Computed values

rhombohedral GeSb2S4 in R3m, #160
functional: rVV10
unit cell dimension a: 3.926 Å
cell length c: 38.15 Å
mass density: 4.347 g/cm^3
mean nearest-neighbour (NN) spacing: 2.690 Å
minimum first-shell coordination distance d_min of Ge: 2.557 Å
longest Ge bond length in the first coordination shell: 2.557 Å

cubic perovskite PbTiO3, P = 16 GPa
functional: DFT-PBE
unit cell dimension a: 3.866 Å
mass density: 8.712 g/cm^3
mean nearest-neighbour (NN) spacing: 2.093 Å
minimum first-shell coordination distance d_min of Pb: 2.733 Å
longest Pb bond length in the first coordination shell: 2.733 Å
(V − V0)/V0: -7.492 %
experiment: PbTiO3 (cubic, Pm-3m) at ambient pressure: a = 3.97 Å; PbTiO3 (macedonite, tetragonal perovskite, P4mm) at ambient pressure: density = 7.82 g/cm³

orthorhombic Ag5PS4Cl2 in Amm2, #38
functional: DFT-PBEsol
unit cell dimension a: 7.306 Å
unit-cell edge length b: 11.11 Å
cell length c: 6.069 Å
mass density: 5.189 g/cm^3
mean nearest-neighbour (NN) spacing: 2.321 Å
minimum first-shell coordination distance d_min of P: 2.076 Å
experiment: a = 7.409, b = 11.143, c = 6.258 Å (diffraction, on the paper's own axes)

8H-ZnS
functional: DFT (r2SCAN)
unit cell dimension a: 3.809 Å
cell length c: 24.89 Å
mass density: 4.139 g/cm^3
mean nearest-neighbour (NN) spacing: 2.332 Å
minimum first-shell coordination distance d_min of Zn: 2.332 Å
longest Zn bond length in the first coordination shell: 2.337 Å
experiment: a = 3.82, c = 24.96 Å (8H); ZnS (phase not stated): density = 4.079 g/cm³ (300 K)

monoclinic ZrSnS4 in P2/m, #10
functional: PBE+D3(BJ)
unit cell dimension a: 5.714 Å
unit-cell edge length b: 3.639 Å
cell length c: 6.400 Å
mass density: 4.223 g/cm^3
mean nearest-neighbour (NN) spacing: 2.555 Å
∠(a, c) of the conventional cell: 91.98 deg

trigonal Zn3S2Se in P3m1, #156
functional: DFT (r2SCAN)
unit cell dimension a: 3.874 Å
cell length c: 18.99 Å
mass density: 4.564 g/cm^3
mean nearest-neighbour (NN) spacing: 2.355 Å
minimum first-shell coordination distance d_min of Se: 2.410 Å
longest Se bond length in the first coordination shell: 2.452 Å

VO2(B) in C2/m
functional: DFT-PBE
unit cell dimension a: 12.00 Å
unit-cell edge length b: 3.714 Å
cell length c: 6.433 Å
mass density: 4.019 g/cm^3
mean nearest-neighbour (NN) spacing: 1.811 Å
∠(a, c) of the conventional cell: 107.0 deg
experiment: a = 12.03, b = 3.69, c = 6.42 Å (powder, on the paper's own axes), density = 4.05 g/cm³ (VO2(B))

cubic Cu2NiSn in Fm-3m, #225
functional: DFT (r2SCAN)
unit cell dimension a: 6.005 Å
mass density: 9.338 g/cm^3
mean nearest-neighbour (NN) spacing: 2.600 Å
experiment: a = 5.966 Å

rhombohedral La2CoNiSe6 in R-3, #148
functional: DFT-PBE
unit cell dimension a: 7.244 Å
cell length c: 14.29 Å
mass density: 6.667 g/cm^3
mean nearest-neighbour (NN) spacing: 2.576 Å
minimum first-shell coordination distance d_min of Ni: 2.506 Å
longest Ni bond length in the first coordination shell: 2.506 Å

rhombohedral AgAlO2 in R3m, #160, P = 1.5 GPa
functional: DFT-PBE
unit cell dimension a: 2.887 Å
cell length c: 18.33 Å
mass density: 6.280 g/cm^3
mean nearest-neighbour (NN) spacing: 1.991 Å
minimum first-shell coordination distance d_min of Al: 1.916 Å
longest Al bond length in the first coordination shell: 1.952 Å

monoclinic Ge3C5 in Cm, #8, P = 3 GPa
functional: rev-vdW-DF2
unit cell dimension a: 11.73 Å
unit-cell edge length b: 3.098 Å
cell length c: 5.348 Å
mass density: 4.770 g/cm^3
mean nearest-neighbour (NN) spacing: 1.614 Å
minimum first-shell coordination distance d_min of C: 1.353 Å

orthorhombic Li2Ga in Cmcm, #63, +0.5% biaxial strain parallel to (010)
functional: DFT (r2SCAN)
unit cell dimension a: 4.528 Å
cell length c: 4.331 Å
mass density: 3.044 g/cm^3
longest Li bond length in the first coordination shell: 3.263 Å
out-of-plane strain normal to (010): -0.391 %
experiment: Li2Ga (Cmcm): a = 4.562, b = 9.542, c = 4.364 Å (X-ray diffraction, on the paper's own axes)

CdSiAs2 in P3m1
functional: DFT (LDA)
unit cell dimension a: 4.014 Å
cell length c: 6.789 Å
mass density: 5.090 g/cm^3
mean nearest-neighbour (NN) spacing: 2.392 Å
minimum first-shell coordination distance d_min of Cd: 2.519 Å
longest Cd bond length in the first coordination shell: 2.612 Å
experiment: CdSiAs2 (chalcopyrite, I-42d): density = 5.12 g/cm³ (X-ray density, X-ray diffraction)

InGaPSb in P3m1
functional: DFT-PBE
unit cell dimension a: 4.267 Å
cell length c: 7.162 Å
mass density: 4.958 g/cm^3
mean nearest-neighbour (NN) spacing: 2.591 Å

hexagonal MoReTe4 in P-6m2, #187
functional: rVV10
unit cell dimension a: 3.662 Å
cell length c: 13.86 Å
mass density: 8.174 g/cm^3
mean nearest-neighbour (NN) spacing: 2.753 Å
minimum first-shell coordination distance d_min of Mo: 2.777 Å
longest Mo bond length in the first coordination shell: 2.777 Å

CuCr2O4 in Fd-3m, +1.5% biaxial strain in the (111) plane
functional: DFT-PBE
unit cell dimension a: 8.417 Å
mass density: 5.161 g/cm^3
mean nearest-neighbour (NN) spacing: 1.992 Å
minimum first-shell coordination distance d_min of Cu: 2.019 Å
longest Cu bond length in the first coordination shell: 2.034 Å
out-of-plane strain normal to (111): -1.404 %
experiment: unstrained CuCr2O4 (spinel, Fd-3m): a = 8.35 Å; unstrained CuCr2O4 (phase not stated): density = 5.4 g/cm³ (tetragonal)

InSb-IV in Cmcm, #63
functional: DFT-PBEsol
unit cell dimension a: 6.022 Å
unit-cell edge length b: 6.237 Å
cell length c: 17.27 Å
mass density: 7.267 g/cm^3
mean nearest-neighbour (NN) spacing: 2.994 Å
minimum first-shell coordination distance d_min of Sb: 2.956 Å
experiment: InSb (zincblende, F-43m): density = 5.7751 g/cm³ (300 K)

hexagonal MnTe in P63/mmc, #194, +1.2% biaxial strain parallel to (0001)
functional: DFT (LDA)
unit cell dimension a: 4.004 Å
cell length c: 5.060 Å
mass density: 8.627 g/cm^3
mean nearest-neighbour (NN) spacing: 2.583 Å
minimum first-shell coordination distance d_min of Mn: 2.530 Å
longest Mn bond length in the first coordination shell: 2.635 Å
experiment: unstrained MnTe (α, NiAs type, P63/mmc): density = 6.14 g/cm³ (from older lattice constants, X-ray lattice constants)

CdIn2Se4 in I-42m, -2.4% biaxial strain in the (001) plane
functional: DFT-PBEsol
unit cell dimension a: 5.633 Å
cell length c: 12.09 Å
mass density: 5.697 g/cm^3
mean nearest-neighbour (NN) spacing: 2.602 Å
minimum first-shell coordination distance d_min of In: 2.595 Å
longest In bond length in the first coordination shell: 2.595 Å
experiment: unstrained CdIn2Se4 (tetragonal pseudocubic, P-42m): density = 5.54 g/cm³

orthorhombic Co5Ga2P in Pbam, #55
functional: DFT-PBE
unit cell dimension a: 5.004 Å
unit-cell edge length b: 9.539 Å
cell length c: 3.781 Å

monoclinic Ba2TiOF6 in Cc, #9, +1.5% uniaxial deformation along [010]
functional: DFT-PBEsol
unit cell dimension a: 11.33 Å
unit-cell edge length b: 9.407 Å
cell length c: 7.174 Å
mass density: 4.918 g/cm^3
mean nearest-neighbour (NN) spacing: 2.161 Å
minimum first-shell coordination distance d_min of Ti: 1.745 Å
experiment: Ba2TiOF6 (Cc): a = 11.446, b = 9.304, c = 7.252 Å (diffraction structure refinement, on the paper's own axes)

γ-Zn3P2O8 in P21/c, #14
functional: DFT-PBEsol
unit cell dimension a: 5.041 Å
unit-cell edge length b: 8.442 Å
cell length c: 8.674 Å
mass density: 4.001 g/cm^3
mean nearest-neighbour (NN) spacing: 1.640 Å
∠(a, c) of the conventional cell: 119.8 deg
experiment: Zn3P2O8 (monoclinic): density = 4 g/cm³ (288 K)

orthorhombic CaCO3 in Pnma, #62, +2.4% biaxial strain parallel to (001)
functional: DFT (r2SCAN)
unit cell dimension a: 6.760 Å
unit-cell edge length b: 8.721 Å
cell length c: 4.274 Å
mass density: 2.638 g/cm^3
mean nearest-neighbour (NN) spacing: 1.508 Å
minimum first-shell coordination distance d_min of O: 1.282 Å
experiment: CaCO3 (Pnma): a = 5.743, b = 4.962, c = 7.969 Å (diffraction, on the paper's own axes); unstrained CaCO3 (aragonite, Pnma): density = 2.9 g/cm³ (specific gravity)

SnGeSi6 in P-42m, at 1 GPa
functional: DFT-PBE
unit cell dimension a: 5.621 Å
cell length c: 5.628 Å
mass density: 3.360 g/cm^3
mean nearest-neighbour (NN) spacing: 2.412 Å
minimum first-shell coordination distance d_min of Sn: 2.542 Å
longest Sn bond length in the first coordination shell: 2.542 Å

hexagonal In2Bi in P6/mmm, #191
functional: DFT-PBE
unit cell dimension a: 5.614 Å
cell length c: 3.283 Å
mass density: 8.130 g/cm^3
mean nearest-neighbour (NN) spacing: 3.255 Å
experiment: a = 5.5, c = 3.29 Å (C32, disordered)

tetragonal MgZnF4 in I41/amd, #141, P = 7.5 GPa
functional: DFT-PBE
unit cell dimension a: 4.939 Å
cell length c: 9.875 Å
mass density: 4.569 g/cm^3
mean nearest-neighbour (NN) spacing: 2.130 Å
minimum first-shell coordination distance d_min of F: 2.126 Å
longest F bond length in the first coordination shell: 2.511 Å

tetragonal BaSrTi2O6 in P4/mmm, #123
functional: DFT-PBEsol
unit cell dimension a: 3.932 Å
cell length c: 7.858 Å
mass density: 5.696 g/cm^3
mean nearest-neighbour (NN) spacing: 2.116 Å

monoclinic SnGe3Te4 in Pm, #6, +3% biaxial strain parallel to (001)
functional: rev-vdW-DF2
unit cell dimension a: 4.714 Å
unit-cell edge length b: 4.394 Å
cell length c: 11.77 Å
mass density: 5.770 g/cm^3
mean nearest-neighbour (NN) spacing: 2.813 Å
minimum first-shell coordination distance d_min of Te: 2.761 Å

monoclinic IrAgCdSn in P21, #4, +0.8% biaxial strain parallel to (100)
functional: DFT-PBE
unit cell dimension a: 5.194 Å
unit-cell edge length b: 5.421 Å
cell length c: 5.587 Å
mass density: 11.33 g/cm^3
mean nearest-neighbour (NN) spacing: 2.725 Å
minimum first-shell coordination distance d_min of Ag: 2.742 Å

Sn4SSe2Te in Pmm2, -1% biaxial strain in the (001) plane
functional: DFT-PBEsol
unit cell dimension a: 4.167 Å
unit-cell edge length b: 5.949 Å
cell length c: 8.551 Å
mass density: 6.208 g/cm^3
mean nearest-neighbour (NN) spacing: 2.881 Å
minimum first-shell coordination distance d_min of Sn: 2.783 Å

rhombohedral MgAg4Cd2Sn in R-3m, #166, -0.5% uniaxial deformation along [0001]
functional: DFT-PBE
unit cell dimension a: 4.807 Å
cell length c: 23.92 Å
mass density: 8.319 g/cm^3
mean nearest-neighbour (NN) spacing: 2.887 Å
minimum first-shell coordination distance d_min of Sn: 2.981 Å
longest Sn bond length in the first coordination shell: 3.018 Å

InGaAl2O6 in R3
functional: DFT-PBE
unit cell dimension a: 5.083 Å
cell length c: 13.58 Å
mass density: 5.485 g/cm^3
mean nearest-neighbour (NN) spacing: 1.939 Å